Simulation summary

At the MACE-MPA-0+D3(BJ) (machine-learned potential) level, YPO₂S (P3m1) (remark: doubtful: it relaxed to a cell whose proportions differ from the given one's by over 8%) shows a heat of formation of -1.88 eV per atom.
At the MACE-MPA-0 (machine-learned potential) level, AlCuTa (Imma) shows a K_0 of 190 GPa.
At the DFT-LDA level, InTlCuAgS₄ (I4̄) (remark: without LO-TO splitting) shows a top zone-centre optical mode of 325 cm⁻¹.
At the MVS level, TiAl3-type InPd₃ (+2.25% uniaxial strain along [110], other dimensions held) shows a DOS within ~0.2 eV of E_F of 0.354 states/eV per atom and a mean Fermi speed of 7.415 10⁵ m/s.
At the MS-PBEl level, WNbZrN₃ (P3̄m1) shows a DOS within ~0.4 eV of E_F of 0.365 states/eV per atom.
At the MACE-MPA-0 (machine-learned potential) level, Ga₂GeS (I4̄2d) shows a c44 of 27.42 GPa, a ν_VRH of 0.324, a polycrystalline longitudinal sound velocity of 4.446 km s⁻¹, a polycrystalline shear wave velocity of 2.268 km s⁻¹ and a Debye temperature from elastic wave velocities of 266.9 K.
According to r2SCAN meta-GGA, Zn₂OS (Pmmn) has a heat of formation of -1.08 eV per atom.
At the DFT (PBEsol) level, YAlO₃ (R3̄) shows a m_h* (harmonic average over directions) of 1.650 m_e, a Hill shear modulus of 70.28 GPa, a modulus of elasticity (Hill average) of 186.4 GPa, a c11 of 304.2 GPa and a c12 of 159.1 GPa.
According to PET-MAD-S 1.6 (machine-learned potential), CdAt3 (C2) has a Hill shear modulus of 4.42 GPa, a modulus of elasticity (Hill average) of 11.19 GPa, a ν_VRH of 0.265, a polycrystalline longitudinal sound velocity of 1.442 km s⁻¹, a polycrystalline shear wave velocity of 0.815 km s⁻¹ and a Debye temperature from elastic wave velocities of 75.15 K.
At the DFT-LDA level, hcp Co (P63/mmc) shows a minimum optical phonon frequency ω_min at the Γ point (imaginary modes negative) of 167.2 cm⁻¹.
According to r2SCAN meta-GGA, GaSnLiF₆ (P312) has a static k value of 21.9.
At the SevenNet-l3i5 (machine-learned potential) level, L12 trinickel aluminide (+3.6% biaxial strain in the (110) plane, other dimensions held) shows a minimum optical phonon frequency ω_min at the Γ point (imaginary modes negative) of 159.8 cm⁻¹.
At the DFT (PBEsol) level, ScAgCr2O8 (I-4m2) shows a m_h* (harmonic average over directions) of 2.110 m_e, a Hill shear modulus of 29.68 GPa, a modulus of elasticity (Hill average) of 81.81 GPa, a c11 of 177.0 GPa and a c12 of 48.66 GPa.
At the DFT-LDA level, In3GaAs4 (P-4m2) (+1.5% biaxial strain in the (110) plane) shows an E(ε) − E(0) of 2.899 meV per atom and a direction-averaged in-plane stress σ_ip (positive for tension) of 1.186 GPa.
At the HSE06 hybrid DFT level, Pb2Hg2ZnS5 (I-4m2) shows a computed lowest direct band-gap energy E_dir of 1.649 eV.
According to vdW-DF-cx, hexagonal lithium phosphide (P6₃/mmc) has a cell volume per atom of 15.2 Å^3/atom. As measured, it has a volume of 14.63 Å³/atom (167 K, diffraction).
According to HSE06 hybrid DFT, AlCuMo (Fmmm) (remark: without LO-TO splitting) has a top zone-centre optical mode of 362 cm⁻¹.
At the HSE06 hybrid DFT level, hcp Cd (P63/mmc) shows a cell volume per atom of 22.1 Å^3/atom. As measured, it has a volume of 21.59 Å³/atom (diffraction).
According to r2SCAN+D3(BJ), AgHSe (Aem2) (+2% biaxial strain in the (100) plane) (remark: without LO-TO splitting) has a top zone-centre optical mode of 2350 cm⁻¹.
At the DFT (PBEsol) level, Ba6NaCd2In3 (Immm) shows a DOS within ~0.4 eV of E_F of 0.809 states/eV per atom and an alloy formation enthalpy from the Fm3̄m parent compounds Ba₂CdIn and Ba₂NaIn of -9.210 meV per atom.
According to r2SCAN+D3(BJ), BaGa2Sb (P4mm) has a DOS within ~0.2 eV of E_F of 0.301 states/eV per atom and a mean Fermi speed of 5.348 10⁵ m/s.
According to mTASK, SnCoIn₂ (P6₃/mmc) has a magnetization M of 0.34 μ_B/atom.
According to rigid-ion Morse (force field), antifluorite lithium oxide (+1.6% biaxial strain in the (110) plane) has an E(ε) − E(0) of 2.832 meV per atom and a direction-averaged in-plane stress σ_ip (positive for tension) of 3.380 GPa.
According to PET-OMat-S (machine-learned potential), Al2CS (I-42d) has a Hill shear modulus of 68.08 GPa, a modulus of elasticity (Hill average) of 169.6 GPa, a c11 of 173.7 GPa, a c12 of 75.74 GPa, a c13 of 83.75 GPa and a c33 of 167.5 GPa.
At the r2SCAN meta-GGA level, Cr₃V₅ (R32) shows a DOS within ~0.4 eV of E_F of 1.083 states/eV per atom, a maximum phonon frequency at Γ (simulation cell) of 318.9 cm⁻¹ and an enthalpy of mixing ΔH_mix with respect to pure Pm3̄n chromium and Pm3̄n vanadium of -5.916 meV per atom.
At the r2SCAN meta-GGA level, Ti2AlN (P63/mmc) (-0.5% biaxial strain in the (0001) plane) shows an a of 2.963 Å, a cell parameter along the c axis of 13.65 Å, a ρ_calc of 4.376 g/cm^3, an average distance from each atom to its closest neighbor of 2.260 Å, a shortest center-to-vertex distance in the Al coordination polyhedron of 2.820 Å and a largest Al–ligand distance in the first coordination shell of 2.963 Å. When unstrained Ti2AlN (H phase, P63/mmc) is measured, the density is 4.31 g/cm³ (298 K, from X-ray lattice parameters). When unstrained Ti2AlN (MAX phase, P63/mmc) is measured, a = 2.98, c = 13.61 Å.
At the DFT (PBEsol) level, MoGeSi (I4mm) shows a heat of formation of -0.40 eV per atom.
According to r2SCAN+D3(BJ)-ATM, ZnAg₂SiO₄ (I4̄2m) (remark: without LO-TO splitting) has a top zone-centre optical mode of 884 cm⁻¹.
According to DFT (PBEsol), CdSnO₃ (cadmium metastannate) (R3c) has a computed lowest direct band-gap energy E_dir of 0.763 eV. When CdSnO3 (Pnma) is measured, the optical gap is 3.0 eV (at an unstated temperature).
At the DFT (PBEsol) level, ScK₂RbBr₆ (R3) shows a minimum optical phonon frequency ω_min at the Γ point (imaginary modes negative) of 36.85 cm⁻¹, a mean high-frequency relative permittivity of 2.897, a direction-averaged n(0) of 1.702 and an optical anisotropy Δn (n_e − n_o) of -0.001.
According to r2SCAN meta-GGA, Pt3ZnGa2 (P4/mmm) has a cell volume per atom of 14.6 Å^3/atom.
At the DFT (PBEsol) level, Al₄Ta₂Hf (I4/mmm) shows a K_0 of 145 GPa.